- Ni2InTe [Pbcm, no. 57]: HSE06 (remark: doubtful: it includes the strain energy of another functional's geometry) enthalpy of formation -0.25 eV/atom
- CdRh4Zn2Ge [P4/mmm, no. 123]: HSE12s atomic volume 14.0 A^3/atom
- copper zinc silicon sulfide [Pmn2_1, no. 31], O(S) (site 2 of 3), 1 in 16: HISS calculated widest gap in the density of states around E_F 3.288 eV, calculated energy gap between occupied and unoccupied states 3.288 eV [experiment: undoped Cu2ZnSiS4 (orthorhombic, wurtzite-derived, Pmn21): band gap = 3.25 eV]
- AgSeO3 [P-1, no. 2]: LDA calculated min. direct gap 0.386 eV
- LaIr2Ge2 (100) surface [P4/nmm, no. 129], 8.5 Å film: HSE06 calculated energy gap 0.00 eV [experiment: bulk LaIr2Ge2 (P4/nmm): band gap = 0 eV (a metal, no gap)]
- Nb2Mo2O11 [R-3m], sheet, 1 layer: HSE06+D3 calculated energy gap 3.72 eV
- SrInClBr2 (010) surface [P2_1/m, no. 11], 14.1 Å film: PBEsol specific surface energy 0.20 J/m2
- Co3Ga2 [P4/mmm], (110) surface, 5.9 Å film: PBEsol mean nearest-neighbour (NN) spacing 2.389 Å, geometric slab thickness excluding atomic radii 4.431 Å, closest atom–atom distance 2.301 Å
- RuPdGa2 [Fm-3m], (110) surface, 8.5 Å film: BEEF-vdW (remark: doubtful: it includes the strain energy of another functional's geometry) specific surface energy 1.07 J/m2
- Mg2ZnSi (010) surface [Amm2, no. 38], 7.8 Å film: HISS work function 4.18 eV
- Ti5CrRh4 (110) surface [P4/mmm, no. 123], 8.4 Å film: PBEsol work function 4.36 eV
- Co2Pd2Ni3 [R3m], Rh substituting for Co (next to 6 Co, 3 Ni and 3 Pd), 25% Rh: PBEsol (remark: doubtful) mean density of states in a window of roughly ±0.4 eV centred on E_F 1.397 states/eV per atom
- MnPdTe2 [R3m, no. 160], two-dimensional (2D) nanosheet, 2 layers: r²SCAN+rVV10 (remark: doubtful) work function 5.04 eV
- MgTl2SiSe4 [I-42m, no. 121]: PBEsol θ_D from the mean sound velocity 163.0 K
- Bi2O2Se [I4/mmm], Nb substituting for Bi, 1 in 10: r²SCAN (remark: doubtful) largest local spin magnetic moment μ_spin 0.959 μ_B
- Mg2Nb2O7 [C2/m], (110) surface, 15.5 Å film: r²SCAN+SOC (remark: doubtful: it includes the strain energy of another functional's geometry) specific surface energy 0.78 J/m2
- Y2LuScO6 [P-6m2, no. 187], Y(i)[0], 30-atom cell: MS-PBEl (remark: doubtful: the moment doesn't fit the electron count, so bands are partly filled on this k-mesh) total spin magnetic moment of the cell 0.748 μ_B, largest local spin magnetic moment μ_spin 0.071 μ_B
- TaW2Mo8 (001) surface [C2/m, no. 12], 5.9 Å film: optPBE-vdW (remark: doubtful: it includes the strain energy of another functional's geometry) specific surface energy 3.38 J/m2
- LaY2Ni9 [R-3m, no. 166]: PBEsol enthalpy of formation -0.38 eV/atom
- YAu2Si2 [I4/mmm, no. 139], Sb(Si), 1 in 10: HSE06 (remark: doubtful: it includes the strain energy of another functional's geometry) substitution energy 0.78 eV
- K2BaBiH [P2/m, no. 10], Cs(Ba), 1 in 6: OFR2 (remark: doubtful: it includes the strain energy of another functional's geometry) substitution energy 1.15 eV
- Fe4Pt3Ni5 [P4/mmm, no. 123], Vac(Ni)[0] (next to 4 Fe, 4 Ni and 4 Pt), 48-atom cell, from the pure elements: r²SCAN formation energy 1.51 eV
- CrRhPt14 [P4/mmm, no. 123], Zn(Pt) (site 5 of 5), 1 in 28: PBEsol unit cell dimension a 5.500 Å, unit cell dimension c 7.783 Å, average bond length at the dopant site (12 nearest neighbors) 2.725 Å, relative change in volume per atom -0.369 %
- tetragonal barium molybdate (001) surface, 9.5 Å film: PBEsol ionization energy 6.96 eV